Q: What does MACE-MPA-0+D3(BJ) (machine-learned potential) give for LaGaSc₂O₆ [R3, No. 146] (at the lattice parameters of LaGaAl₂O₆)?
A: The modulus of rigidity (Hill average) is 87.95 GPa, the Hill-averaged Young's modulus is 240.0 GPa, the C11 is 455.5 GPa, the C12 is 275.9 GPa, the C13 is 221.2 GPa and the C33 is 350.4 GPa.

Task: estimate the PET-MAD-S 1.6+D3(BJ) (machine-learned potential) result for zinc germanium dinitride [R3m, No. 160].
Answer: modulus of rigidity (Hill average) 89.60 GPa, Hill-averaged Young's modulus 227.7 GPa, C11 311.9 GPa, C12 111.7 GPa, C13 75.18 GPa and C33 341.1 GPa

Task: estimate the MACE-MPA-0 (machine-learned potential) result for Sr₄BiSb [Cmcm, No. 63].
Answer: modulus of rigidity (Hill average) 17.79 GPa, Hill-averaged Young's modulus 43.78 GPa, maximum phonon frequency at Γ (simulation cell) 121.7 cm⁻¹ and total-energy difference E − E(ordered I4mm) 3.922 meV per atom

Task: estimate the PET-OMAD-S (machine-learned potential) result for hexagonal close-packed strontium.
Answer: modulus of rigidity (Hill average) 6.19 GPa, Hill-averaged Young's modulus 15.79 GPa, energy relative to fcc 5.77 meV per atom, VRH Poisson's ratio 0.276, longitudinal sound speed in the polycrystalline material 2.675 km s⁻¹ and transverse sound velocity vt of the polycrystalline aggregate 1.489 km s⁻¹
When Sr (Fm-3m) is measured, the Young's modulus is 15.69 GPa (polycrystal, 298 K) and the Poisson's ratio is 0.284. When Sr (fcc, Fm-3m) is measured, the shear modulus is 6.08 GPa (298 K, annealed) and the transverse speed of sound is 1530 m/s (298 K). When Sr (α (Cu type, fcc), Fm-3m) is measured, the longitudinal speed of sound is 2780 m/s.

Task: estimate the PET-OMAD-S+D3(BJ) (machine-learned potential) result for Al₃P₂As [Imm2, No. 44].
Answer: modulus of rigidity (Hill average) 39.55 GPa, Hill-averaged Young's modulus 102.2 GPa, VRH Poisson's ratio 0.292, calculated Vickers hardness (empirical relation) 5.972 GPa, longitudinal sound speed in the polycrystalline material 6.790 km s⁻¹ and transverse sound velocity vt of the polycrystalline aggregate 3.683 km s⁻¹

Task: estimate the PET-OMAD-S (machine-learned potential) result for La₂AuAgAl₆ [P4mm, No. 99].
Answer: modulus of rigidity (Hill average) 39.43 GPa, Hill-averaged Young's modulus 101.4 GPa, C11 116.8 GPa, C12 57.06 GPa, C13 58.92 GPa and C33 129.5 GPa

Q: What does DFT (PBE) give for Mn₆FeNi [Pm-3, No. 200] (remark: doubtful)?
A: The modulus of rigidity (Hill average) is 86.37 GPa, the Hill-averaged Young's modulus is 234.4 GPa, the C11 is 477.1 GPa, the C12 is 172.0 GPa, the C44 is 57.88 GPa and the VRH Poisson's ratio is 0.357.

Q: What does GFN1-xTB (tight binding) give for Ga5AlAs5P [P3m1]?
A: The modulus of rigidity (Hill average) is 26.43 GPa, the Hill-averaged Young's modulus is 67.17 GPa, the C11 is 91.87 GPa, the C12 is 35.12 GPa, the C13 is 18.40 GPa and the C33 is 111.7 GPa.

Task: estimate the PET-OMat-S (machine-learned potential) result for Na₂Zn₂CSe [P4mm, No. 99].
Answer: modulus of rigidity (Hill average) 13.16 GPa, Hill-averaged Young's modulus 35.77 GPa, C11 90.64 GPa, C12 48.41 GPa, C13 11.57 GPa and C33 70.17 GPa

Q: What does Stillinger-Weber (force field) give for HgZnSe₂ [R3m, No. 160]?
A: The modulus of rigidity (Hill average) is 22.46 GPa, the Hill-averaged Young's modulus is 59.78 GPa, the C11 is 100.6 GPa, the C12 is 46.99 GPa, the C13 is 38.58 GPa and the C33 is 84.54 GPa.

Q: What does PET-OMAD-S (machine-learned potential) give for CsRbGeBrI₅ [Imm2, No. 44]?
A: The modulus of rigidity (Hill average) is 4.30 GPa, the Hill-averaged Young's modulus is 11.62 GPa, the VRH Poisson's ratio is 0.352, the longitudinal sound speed in the polycrystalline material is 1.974 km s⁻¹, the transverse sound velocity vt of the polycrystalline aggregate is 0.943 km s⁻¹ and the elastic Debye temperature θD is 93.57 K.

Q: What does MACE-MPA-0 (machine-learned potential) give for MgSnZn2O4 [Pm]?
A: The modulus of rigidity (Hill average) is 19.22 GPa, the Hill-averaged Young's modulus is 53.13 GPa, the VRH Poisson's ratio is 0.382, the longitudinal sound speed in the polycrystalline material is 4.506 km s⁻¹, the transverse sound velocity vt of the polycrystalline aggregate is 1.966 km s⁻¹ and the elastic Debye temperature θD is 273.6 K.

Task: estimate the PET-OMat-S (machine-learned potential) result for TaMoC₂ [P-6m2, No. 187].
Answer: modulus of rigidity (Hill average) 80.76 GPa, Hill-averaged Young's modulus 217.9 GPa, C11 330.1 GPa, C12 260.0 GPa, C13 105.9 GPa and C33 569.0 GPa

Task: estimate the DFT (PBE) result for HgMg₂SeTe₂ [I-4m2, No. 119].
Answer: modulus of rigidity (Hill average) 13.68 GPa, Hill-averaged Young's modulus 36.55 GPa, C11 61.07 GPa, C12 22.51 GPa and C13 31.65 GPa

Task: estimate the DFT (PBEsol) result for hexagonal Na3Sb [P63/mmc].
Answer: modulus of rigidity (Hill average) 12.71 GPa, Hill-averaged Young's modulus 31.60 GPa, C11 43.27 GPa, C12 15.55 GPa and C13 4.69 GPa

Task: estimate the PET-OMAD-S (machine-learned potential) result for TiSiC₂ [P3m1, No. 156] (38% unlike-species pairs, P3m1 ordering).
Answer: modulus of rigidity (Hill average) 79.23 GPa, Hill-averaged Young's modulus 207.4 GPa, maximum phonon frequency at Γ (simulation cell) 797.8 cm⁻¹ and total-energy difference E − E(ordered P63mc) -14.26 meV per atom

Task: estimate the PET-OMAD-S (machine-learned potential) result for Nb₃W₃Al₂ [R32, No. 155].
Answer: modulus of rigidity (Hill average) 86.06 GPa, Hill-averaged Young's modulus 224.5 GPa, C11 301.6 GPa, C12 130.7 GPa, C13 143.6 GPa and C33 284.4 GPa

Q: What does PET-OMat-S+D3(BJ) (machine-learned potential) give for magnesium germanium nitride [R-3m, No. 166]?
A: The modulus of rigidity (Hill average) is 154.8 GPa, the Hill-averaged Young's modulus is 360.8 GPa, the C11 is 439.2 GPa, the C12 is 97.75 GPa, the C13 is 27.56 GPa and the C33 is 435.1 GPa.

Task: estimate the MACE-MPA-0 (machine-learned potential) result for strontium titanium trioxide [Pm-3m, No. 221] (at the lattice parameters of SrNbO₃).
Answer: modulus of rigidity (Hill average) 77.63 GPa, Hill-averaged Young's modulus 188.5 GPa, C11 190.6 GPa, C12 69.54 GPa, C44 91.68 GPa and VRH Poisson's ratio 0.214
In the lab, SrTiO3 (perovskite, Pm-3m) shows a shear modulus of 117 GPa (isotropic aggregate). In the lab, unstrained SrTiO3 (Pm-3m) shows a Young's modulus of 285 GPa and a Poisson's ratio of 0.24. In the lab, unstrained SrTiO3 (cubic perovskite, Pm-3m) shows a C12 of 103 GPa and a C44 of 122 GPa (single crystal, 300 K, resonant ultrasound spectroscopy). In the lab, unstrained SrTiO3 (cubic, Pm-3m) shows a C11 of 318.1 GPa (single crystal).

Q: What does DFT (PBEsol) give for columbite-type tin(IV) oxide?
A: The modulus of rigidity (Hill average) is 81.47 GPa, the Hill-averaged Young's modulus is 212.8 GPa, the VRH Poisson's ratio is 0.306, the longitudinal sound speed in the polycrystalline material is 6.459 km s⁻¹ and the transverse sound velocity vt of the polycrystalline aggregate is 3.414 km s⁻¹.
In the lab, SnO2 (P42/mnm) shows a shear modulus of 101.7 GPa, a Young's modulus of 236 GPa (298 K), a Poisson's ratio of 0.29 (single crystal, Voigt-Reuss-Hill average of ultrasonic elastic constants) and a longitudinal speed of sound of 7.05 km/s. In the lab, SnO2 (rutile, P42/mnm) shows a transverse speed of sound of 3.818 km/s (298 K, Hill average from single-crystal constants, ultrasonic pulse).

Task: estimate the rev-vdW-DF2 result for 1T-SnSSe.
Answer: modulus of rigidity (Hill average) 19.73 GPa, Hill-averaged Young's modulus 49.62 GPa, C11 105.3 GPa, C12 29.32 GPa and C13 17.88 GPa

Task: estimate the MACE-MPA-0 (machine-learned potential) result for InScN₂ [P4/mmm, No. 123].
Answer: modulus of rigidity (Hill average) 115.4 GPa, Hill-averaged Young's modulus 285.4 GPa, C11 362.9 GPa, C12 75.89 GPa, C13 110.8 GPa and C33 307.0 GPa

Q: What does revPBE give for wurtzite cadmium(II) telluride?
A: The modulus of rigidity (Hill average) is 12.63 GPa, the Hill-averaged Young's modulus is 33.44 GPa, the C11 is 49.84 GPa, the C12 is 25.45 GPa and the C13 is 19.49 GPa.
Experiment gives CdTe (F-43m) a shear modulus of 14.2 GPa. Experiment gives CdTe (zincblende, F-43m) a Young's modulus of 37 GPa.

Task: estimate the DFT (PBE) result for ScInGaN₃ [P3m1, No. 156].
Answer: modulus of rigidity (Hill average) 53.93 GPa, Hill-averaged Young's modulus 143.0 GPa, C11 232.2 GPa, C12 98.17 GPa and C13 78.74 GPa